Computed values

MgRh2In (space group Fm-3m)
functional: DFT (r2SCAN)
cell volume per atom: 15.6 Å³/atom

Cd3AsBr2Cl (space group Pm), on the lattice of Cd3SbBr2Cl
functional: DFT-PBEsol
lowest q = 0 optical phonon frequency ν_opt (minus sign if imaginary): 30.69 cm⁻¹

RbK3S2 (space group P-4m2)
functional: DFT (r2SCAN)
cell volume per atom: 35.3 Å³/atom

LaPt5 (space group Cmmm)
functional: N12
density of electronic states g(E) within roughly 0.4 eV on either side of the Fermi level: 0.688 states/eV per atom

Mg2STe (space group I-42d), at 3 GPa
functional: TPSS
cell volume per atom: 26.4 Å³/atom

ScCuSTe (space group C2/m)
functional: hybrid DFT (HSE06)
density ρ: 4.998 g/cm³
mean distance to the closest neighbouring atom: 2.465 Å
length of lattice vector a: 14.45 Å
cell parameter along the b axis: 3.874 Å
c-axis length: 6.879 Å
lattice angle β of the conventional cell: 112.3 °

Cu3SbS4 (space group P-43m)
functional: DFT-PBEsol
ν_VRH: 0.359
polycrystalline P-wave velocity: 4.908 km/s
v_t (polycrystal): 2.303 km/s
θ_D from elastic constants: 289.4 K

SrPt3O6 (space group Cmmm)
functional: BEEF-vdW
remark: doubtful: it includes the strain energy of another functional's geometry
E_f: -1.03 eV/atom

In3GaSe4 (space group R3m)
functional: HSE06+D3(BJ)
bulk modulus B: 34 GPa

SrMoF6 (space group P312), +1.6% biaxial strain in the (11-20) plane, other dimensions held
functional: DFT-PBEsol
remark: without LO-TO splitting
top zone-centre optical mode: 600 cm⁻¹

BaCaN4 (space group C2), (001) in-plane biaxial strain of -2%
functional: PET-OMat-S (machine-learned potential)
lowest q = 0 optical phonon frequency ν_opt (minus sign if imaginary): 110.8 cm⁻¹

Zr4RuRh (space group P4/mmm)
functional: HSE12s
calculated band gap: 0.00 eV

MoSi2-type Ti2Pd, (100) in-plane biaxial strain of -4.5%
functional: hybrid DFT (HSE06)
remark: without LO-TO splitting
top zone-centre optical mode: 343 cm⁻¹

Cd4Hg2STe5 (space group P3m1), (0001) in-plane biaxial strain of +2%
functional: DFT-PBEsol
remark: doubtful: the gap is so narrow that the bands may be crossed or inverted
calculated smallest direct gap: 0.045 eV

MgSiF6 (magnesium hexafluorosilicate) (space group R-3)
functional: DFT-PBEsol
electron effective mass: 0.57 m₀

TiCu (space group P21/m), using the TiPt cell parameters
functional: DFT (r2SCAN)
density of electronic states g(E) within roughly 0.2 eV on either side of the Fermi level: 0.730 states/eV per atom
Fermi-surface average of v_F: 3.153 10⁵ m/s
DOS spin polarization near E_F: 26.75 %
largest atomic spin magnetic moment: 0.741 μ_B

In2Al2NAs3 (space group P-4m2)
functional: hybrid DFT (HSE06)
lowest q = 0 optical phonon frequency ν_opt (minus sign if imaginary): 62.80 cm⁻¹

CaTiIr2Ge (space group I-4m2)
functional: DFT (r2SCAN)
density of electronic states g(E) within roughly 0.2 eV on either side of the Fermi level: 0.629 states/eV per atom
Drude plasma energy ħω_p averaged over directions: 3.584 eV
intraband plasma energy for polarisation parallel to the basal plane: 3.579 eV
ħω_p,c: 3.594 eV
⟨ρλ⟩ (orientational average): 14.75 10⁻¹⁶ Ω m²
product of resistivity and electron mean free path in the ab plane: 14.37 10⁻¹⁶ Ω m²

Be2Ti (space group P6/mmm)
functional: LAK
density of electronic states g(E) within roughly 0.2 eV on either side of the Fermi level: 0.568 states/eV per atom
Fermi-surface average of v_F: 4.395 10⁵ m/s

Ca4Po3Te (space group Pm-3m), (001) in-plane biaxial strain of +3.6%
functional: PET-MAD-S 1.6 (machine-learned potential)
elastic strain energy: 22.34 meV per atom
⟨σ_∥⟩ (tension positive): 2.660 GPa

Mo2Al2C (space group P63/mmc)
functional: r2SCAN+rVV10+SOC
density of electronic states g(E) within roughly 0.2 eV on either side of the Fermi level: 0.346 states/eV per atom

GaAlAsSb (space group P3m1)
functional: DFT (r2SCAN)
E_f: -0.36 eV/atom

BiInSb2S6 (space group Cm)
functional: r2SCAN+D3(BJ)
lowest q = 0 optical phonon frequency ν_opt (minus sign if imaginary): 49.56 cm⁻¹

VPt3 (space group Pm-3m), [001] axis strained uniaxially by +1.5%
functional: r2SCAN+rVV10
remark: doubtful
total magnetic moment per atom: 0.33 μB per atom
observed: unstrained VPt3 (Pm-3m): saturation moment per atom 0.025 μB (4.2 K, high-field magnetization to 150 kOe)

PdNiSi2 (space group Pmn21)
functional: MACE-MPA-0 (machine-learned potential)
E_f: -0.49 eV/atom

GeP (germanium phosphide) (space group R3m)
functional: rev-vdW-DF2
cell volume per atom: 21.6 Å³/atom
observed: GeP (C2/m): volume 20.75 Å³/atom (90 K, diffraction)

RbLiZnS2 (space group I-4m2)
functional: DFT (r2SCAN)
cell volume per atom: 21.6 Å³/atom

Sr2N2Cl (space group C2/c)
functional: MACE-MPA-0 (machine-learned potential)
remark: without LO-TO splitting
top zone-centre optical mode: 1260 cm⁻¹

MgZrF6 (magnesium hexafluorozirconate) (space group R-3)
functional: RPA@r2SCAN
remark: doubtful: it includes the strain energy of another functional's geometry
E_f: -3.87 eV/atom

monoclinic HfO2 (space group P21/c), +1% uniaxial strain along [001]
functional: DFT (r2SCAN)
remark: without LO-TO splitting
top zone-centre optical mode: 783 cm⁻¹
observed: unstrained HfO2 (P21/c): highest zone-centre phonon 773 cm⁻¹ (Raman scattering)

YHfNi4Ga2 (space group P-6m2)
functional: r2SCAN+rVV10
density of electronic states g(E) within roughly 0.2 eV on either side of the Fermi level: 0.615 states/eV per atom

LaGaSe2 (space group P21), at 1 GPa
functional: HISS+SOC
cell volume per atom: 24.6 Å³/atom